Calculated properties

BiTaO4 (space group Cm) / vdW-DF-cx / computed band gap: 2.86 eV [experiment: BiTaO4 (P-1): band gap = 3.06 eV (powder, UV-vis diffuse reflectance)]
Cu₂GaAlSe₄ (space group I4̄, No. 82), shear strain of +3.6% between the [110] and [001] directions / r2SCAN+D3(BJ) / computed band gap: 1.02 eV [experiment: unstrained CuAl0.5Ga0.5Se2 (alloy): band gap = 2.21 eV (single crystal, 10 K, from A exciton series, wavelength-modulated reflectivity)]
Ti₂N₂O (space group Cmc2₁, No. 36) / mBJ / computed band gap: 2.76 eV
Ge₂Si (space group I4₁/amd, No. 141) / TASK / computed band gap: 1.01 eV
InAlN2 (space group I-42d), -1.5% uniaxial strain along [001], other dimensions held / hybrid DFT (HSE06) / computed band gap: 2.60 eV [experiment: Al0.5In0.5N (alloy, wurtzite, P63mc): optical gap = 2.56 eV (film, sputtered on sapphire, degenerate n-type 10^20-10^21 cm-3, Burstein-Moss shifted)]
rock-salt HfC (space group Fm-3m), +2% biaxial strain in the (111) plane / HISS+SOC / computed band gap: 0.00 eV
CsKNa₂Te₂ (space group P4mm, No. 99) / hybrid DFT (HSE06) / computed band gap: 2.68 eV
TaTiGe (space group I4/mmm, No. 139) / r2SCAN+rVV10 / computed band gap: 0.00 eV
Na₂YSbTe₄ (space group P2/m, No. 10) / rSCAN / computed band gap: 1.19 eV
MgCd₂Nd (space group Fm3̄m, No. 225) / hybrid DFT (HSE06) / computed band gap: 0.00 eV
HfPtAg2 (space group I4/mmm) / hybrid DFT (HSE06) / computed band gap: 0.00 eV
Co3ZnAl2 (space group P4/mmm) / hybrid DFT (HSE06) / computed band gap: 0.00 eV